First-principles data

compound  space group  case  method  remark  result  measured
CaSnCl4  #12  -  rev-vdW-DF2  -  density ρ 2.910 g/cm^3; average nearest-neighbor distance 2.764 Å; unit-cell parameter a 13.47 Å; unit cell dimension b 4.137 Å; c lattice constant 7.267 Å; conventional unit cell angle β 122.1 deg  -
NbVF6  #139  under biaxial strain of +2% in the (110) plane  HSE  -  largest local magnetic moment (spin contribution) 2.644 Bohr magnetons  -
Ba2UP2O10  C2/m  +0.75% biaxial strain in the (100) plane  HSE  -  unit-cell parameter a 12.56 Å; unit cell dimension b 5.545 Å; c lattice constant 7.095 Å; density ρ 5.065 g/cm^3; average nearest-neighbor distance 1.729 Å; minimum first-shell coordination distance d_min of Ba 2.646 Å  Ba2UP2O10 (C2/m): a = 12.602, b = 5.388, c = 6.953 Å (293 K, X-ray diffraction, on the paper's own axes)
HfZrTa2NbC5  #44  under biaxial strain of -3% in the (001) plane  DFT-LDA  -  density of electronic states g(E) within roughly 0.2 eV on either side of the Fermi level 0.313 states/eV per atom  -
ZrSc2Pt3Zn3  #38  -  r²SCAN  -  ΔH_f -0.96 eV atom⁻¹  -
ZrCoZn5  P4/mmm  -  MACE-MPA-0 (machine-learned potential)  -  lowest zone-centre optic mode frequency (negative when imaginary) 74.90 cm⁻¹  -
Ga3AlTeSe3  #156  at p = 3 GPa  PET-OMAD-S+D3(BJ) (machine-learned potential)  -  volume 22.7 Å³ per atom  -
Ir5Ni  #38  at p = 8 GPa  r²SCAN  -  density of electronic states g(E) within roughly 0.2 eV on either side of the Fermi level 1.266 states/eV per atom  -
Nb2Co3Ir  #166  -  DFT-LDA  -  density of electronic states g(E) within roughly 0.2 eV on either side of the Fermi level 1.568 states/eV per atom  -
ReRh5Ni2  I4/mmm  -  PET-OMat-S (machine-learned potential)  -  VRH shear modulus G 123.9 GPa; E_Hill 316.9 GPa; elastic modulus C11 373.5 GPa; elastic modulus C12 176.4 GPa; elastic modulus C13 185.0 GPa; elastic modulus C33 318.4 GPa  -
Sc2PtCu2  #139  uniaxial strain ε = -0.8% along [110]  r²SCAN  -  unit-cell parameter a 3.310 Å; c lattice constant 14.56 Å; density ρ 8.581 g/cm^3; average nearest-neighbor distance 2.672 Å; minimum first-shell coordination distance d_min of Pt 2.810 Å; maximum first-shell bond length around platinum 3.310 Å  -
Tl2Se  #164  -  GGA-PBEsol  -  density of electronic states g(E) within roughly 0.2 eV on either side of the Fermi level 0.076 states/eV per atom; VRH shear modulus G 10.10 GPa; E_Hill 26.23 GPa; elastic modulus C11 41.68 GPa; elastic modulus C12 11.16 GPa; elastic modulus C13 19.22 GPa  -
MgAu5Ag2  #139  -  EAM (force field)  -  VRH shear modulus G 29.31 GPa; E_Hill 81.98 GPa; elastic modulus C11 156.5 GPa; elastic modulus C12 131.9 GPa; elastic modulus C13 121.2 GPa; elastic modulus C33 150.2 GPa  -
Sc3Sn  #221  -  GGA-PBEsol  -  density of electronic states g(E) within roughly 0.2 eV on either side of the Fermi level 1.960 states/eV per atom; mean Fermi speed 1.937 10⁵ m/s; VRH shear modulus G 32.88 GPa; E_Hill 85.27 GPa; elastic modulus C11 98.92 GPa; elastic modulus C12 55.44 GPa  -
C4Cl6  #12  at p = 1.5 GPa  r2SCAN+D3(BJ)  -  volume 20.6 Å³ per atom  -
Se  #20  -  r2SCAN+D3(BJ)  doubtful: it relaxed to a cell whose proportions differ from the given one's by over 8%  hole conductivity effective mass (directional harmonic mean) 1.058 m0  Se (trigonal, P3121): hole mass 1.4 m_e (density-of-states)